Simulation summary

* Ga2BiSbSe8 (Cmmm): DFT (r2SCAN) (remark: without LO-TO splitting) highest phonon wavenumber at q = 0 (without LO–TO splitting) 220 cm^-1
* cubic InNaCs₂Cl₆ (No. 225): DFT (PBEsol) (remark: without LO-TO splitting) highest phonon wavenumber at q = 0 (without LO–TO splitting) 287 cm^-1; vs lab value: highest zone-centre phonon 294.6 cm⁻¹ (single crystal, Raman spectroscopy)
* KLaSn2O6 (Imm2): DFT (PBEsol) (remark: without LO-TO splitting) highest phonon wavenumber at q = 0 (without LO–TO splitting) 725 cm^-1
* monoclinic ordered Sr₀.₂Ca₀.₈O (No. 12), -1.6% equibiaxial strain in (001): DFT (r2SCAN) (remark: without LO-TO splitting) highest phonon wavenumber at q = 0 (without LO–TO splitting) 483 cm^-1
* Nb5Fe (P4/mmm), +1.6% biaxial strain in the (001) plane, other dimensions held: MEAM (force field) (remark: without LO-TO splitting) highest phonon wavenumber at q = 0 (without LO–TO splitting) 206 cm^-1
* Ag2ZrCl6 (R-3), -1% biaxial strain in the (0001) plane: HSE06+D3(BJ) (remark: without LO-TO splitting) highest phonon wavenumber at q = 0 (without LO–TO splitting) 336 cm^-1
* tetragonal In₄CuAu (No. 123), +1% equibiaxial strain in (110): hybrid DFT (HSE06) (remark: without LO-TO splitting) highest phonon wavenumber at q = 0 (without LO–TO splitting) 159 cm^-1
* SrCu5 (F-43m), on the lattice of SrAu5: DFT (PBEsol) (remark: without LO-TO splitting) highest phonon wavenumber at q = 0 (without LO–TO splitting) 117 cm^-1
* cubic Al₂RuTi (No. 216): PET-MAD-S 1.6 (machine-learned potential) (remark: without LO-TO splitting) highest phonon wavenumber at q = 0 (without LO–TO splitting) 368 cm^-1
* orthorhombic NbTa₅N₆ (No. 44): PET-MAD-S 1.6 (machine-learned potential) (remark: without LO-TO splitting) highest phonon wavenumber at q = 0 (without LO–TO splitting) 735 cm^-1
* monoclinic CdSnGeZnO₄ (No. 6): DFT (PBEsol) (remark: without LO-TO splitting) highest phonon wavenumber at q = 0 (without LO–TO splitting) 590 cm^-1
* La2NiZn (Amm2), -1.5% biaxial strain in the (001) plane: DFT (PBEsol) (remark: without LO-TO splitting) highest phonon wavenumber at q = 0 (without LO–TO splitting) 188 cm^-1
* orthorhombic GeH₃Cl (No. 36), under 6 GPa pressure: DFT-LDA (remark: without LO-TO splitting) highest phonon wavenumber at q = 0 (without LO–TO splitting) 2201 cm^-1
* orthorhombic Al₃Ag₄ (No. 71), -2% equibiaxial strain in (001): DFT (r2SCAN) (remark: without LO-TO splitting) highest phonon wavenumber at q = 0 (without LO–TO splitting) 295 cm^-1
* rhombohedral AgCaSI (No. 166): rVV10 (remark: without LO-TO splitting) highest phonon wavenumber at q = 0 (without LO–TO splitting) 268 cm^-1
* tetragonal In₃AuSb₂Te₂ (No. 115): DFT (PBEsol) (remark: without LO-TO splitting) highest phonon wavenumber at q = 0 (without LO–TO splitting) 176 cm^-1
* monoclinic SnSrN₂O₈ (No. 12): DFT (PBEsol) (remark: without LO-TO splitting) highest phonon wavenumber at q = 0 (without LO–TO splitting) 1097 cm^-1
* trigonal Mn₅Ge (No. 164): DFT (PBEsol) (remark: without LO-TO splitting) highest phonon wavenumber at q = 0 (without LO–TO splitting) 306 cm^-1
* Ba2NF (R-3m), at 2 GPa: DFT (r2SCAN) (remark: without LO-TO splitting) highest phonon wavenumber at q = 0 (without LO–TO splitting) 401 cm^-1
* rhombohedral SnBaSc₂O₆ (No. 146): MACE-MPA-0 (machine-learned potential) (remark: without LO-TO splitting) highest phonon wavenumber at q = 0 (without LO–TO splitting) 640 cm^-1
* macedonite (TiPbO₃), -1% equibiaxial strain in (110): DFT (r2SCAN) (remark: without LO-TO splitting) highest phonon wavenumber at q = 0 (without LO–TO splitting) 732 cm^-1; vs lab value: unstrained TiPbO3 (tetragonal perovskite, P4mm): highest zone-centre phonon 626.8 cm⁻¹ (ceramic, 300 K, unpolarised Raman)
* K2CdBr2Cl2 (C2/m), -0.75% biaxial strain in the (001) plane: PET-OMAD-S (machine-learned potential) (remark: without LO-TO splitting) highest phonon wavenumber at q = 0 (without LO–TO splitting) 225 cm^-1
* monoclinic ScSbSe₃ (No. 11), uniaxially strained by +2% along [100]: PET-OMAD-S+D3(BJ) (machine-learned potential) (remark: without LO-TO splitting) highest phonon wavenumber at q = 0 (without LO–TO splitting) 268 cm^-1
* Li2MgHgF6 (R3): DFT (PBEsol) (remark: without LO-TO splitting) highest phonon wavenumber at q = 0 (without LO–TO splitting) 436 cm^-1